Calculated properties

crystal & space group & system & method & remark & result & lab value \\
\hline
ordered GaI$_{0.5}$Cl$_{3.5}$ & C2, #5 & - & DFT-HSE06 & - & calculated band gap E$_g$ 3.15 eV & - \\
BaCu3TeS2 & Ama2 & - & DFT-r2SCAN & - & crystal density 5.62 g/cm³; energy relative to the most stable decomposition products 37 meV atom⁻¹; atomization energy per atom 3.92 eV/atom; density of states at the Fermi energy 0.45 per eV per atom & - \\
Ca5P8 & C2/m & - & DFT-r2SCAN & - & high-frequency dielectric constant ε$_∞$ 8.42 & - \\
jagüéite (Pd$_3$Cu$_2$Se$_4$) & - & - & DFT-r2SCAN & - & crystal density 7.91 g/cm³; energy relative to the most stable decomposition products 26 meV atom⁻¹; atomization energy per atom 3.64 eV/atom; density of states at the Fermi energy 0.15 per eV per atom & density = 8.02 g/cm³ (jagueite, natural, slightly Ag-bearing, X-ray density) \\
CaTh2N2H4 & Imm2 & - & DFT-r2SCAN & - & crystal density 6.80 g/cm³; atomization energy per atom 4.79 eV/atom & - \\
anhydrous magnesium oxalate (MgC$_2$O$_4$) & P2$_1$/c, #14 & - & DFT-HSE06 & - & calculated band gap E$_g$ 5.45 eV & - \\
manganese trichloride (MnCl$_3$) & C2/c, #15 & - & r²SCAN+rVV10 & - & formation energy per atom -1.34 eV/atom & - \\
B2 YAu & Pm-3m & - & DFT-r2SCAN & - & planar-surface α$_s$ 38 %; −Re(ε)/Im(ε) at a wavelength of 633 nm 0.52; optical reflectivity at a wavelength of 633 nm 48 %; visible light transmission (VLT) at 10 nm film thickness 53 % & - \\
GaSe & P-6m2 & - & r²SCAN+rVV10 & - & formation energy per atom -0.68 eV/atom & formation enthalpy = -159 kJ/mol (298 K) \\
Ti$_3$CdN (titanium cadmium nitride) & Pm$\bar{3}$m, #221 & - & DFT-r2SCAN & - & calculated band gap E$_g$ 0.00 eV & - \\
AuCs$_2$SbCl$_6$ & Fm$\bar{3}$m, #225 & - & r²SCAN+rVV10 & - & net magnetic moment μ 0.00 μ_B/atom & - \\
CdSiP2 & I-42d & - & r²SCAN+rVV10 & - & average electron effective mass 0.36 m_e & - \\
vacancy-ordered double perovskite cesium hexaiodotellurate & - & - & r²SCAN+rVV10 & without LO-TO splitting & highest Γ-point phonon frequency 160 1/cm & - \\
Ca$_2$Cu$_2$Br (calcium copper bromide) & P6$_3$/mmc, #194 & wavelength: 633, thickness: 10 & r²SCAN+rVV10 & - & chroma √(a*² + b*²) 18; planar-surface α$_s$ 48 %; luminous transmittance T$_{lum}$ at a film thickness of 10 nm 52 %; photon-energy span of the hyperbolic band 0.73 eV & - \\
PdPtHfS$_6$ (palladium platinum hafnium sulfide) & P312, #149 & - & optB86b-vdW & - & cell volume per atom 20.7 Å^3/atom & - \\
Li$_5$ReN$_4$ (lithium rhenium nitride) & Pmmn, #59 & - & DFT-r2SCAN & - & ε$_s$ 8.0 & - \\
ZnInGaSe$_4$ (zinc indium gallium selenide) & I$\bar{4}$, #82 & - & DFT-r2SCAN & - & cell volume per atom 25.7 Å^3/atom & - \\
Ba$_3$Ca$_2$Au$_2$Te$_2$ (barium calcium gold telluride) & R$\bar{3}$m, #166 & - & r²SCAN+rVV10 & - & net magnetic moment μ 0.00 μ_B/atom & - \\
CaBeSi (calcium beryllium silicide) & P6$_3$/mmc, #194 & - & DFT-PBEsol & - & electron-phonon-coupling-weighted log-average phonon energy 23.6 meV; λ$_{ep}$⟨(ħω)²⟩ 224 meV² & - \\
intermetallic NaAgIn$_4$Bi & P4/mmm, #123 & - & anisotropic Eliashberg theory in PBEsol & - & T$_c$ obtained by solving the anisotropic Eliashberg equations 3.3 K & - \\
Cs2PdCl4F & I4/mmm & - & DFT-PBEsol & - & phonon frequency ω of the strongest Raman-active mode with ω > 50 cm⁻¹ 418 1/cm; Raman scattering efficiency of the strongest peak above 50 cm⁻¹ 100249 10⁻⁹ per cm and steradian; total Raman efficiency S$_{tot}$ for shifts above 50 cm⁻¹ without LO lines 103190 10⁻⁹ per cm and steradian; integrated intensity of the strongest Raman peak relative to the total above 50 cm⁻¹ (LO modes excluded) 97 %; maximum phonon frequency ω$_{max}$ at the Gamma point (no NAC) 520 1/cm & - \\
SrBrCl & P$\bar{6}$2m, #189 & - & DFT-r2SCAN & - & crystal density 4.08 g/cm³; atomization energy per atom 4.12 eV/atom & - \\
intermetallic Li$_4$ZnAl$_3$ & R3m, #160 & - & r²SCAN, from the Fermi surface & - & average plasma frequency ω$_p$ 5.26 eV & - \\
intermetallic Li$_2$Hg$_2$Zn & P4/m, #83 & - & DFT-r2SCAN & - & planar-surface α$_s$ 18 %; −Re(ε)/Im(ε) at a wavelength of 250 nm 2.05; optical reflectivity at a wavelength of 250 nm 68 %; visible light transmission (VLT) at 10 nm film thickness 20 %; ΔR between polarizations at 250 nm 7 points & - \\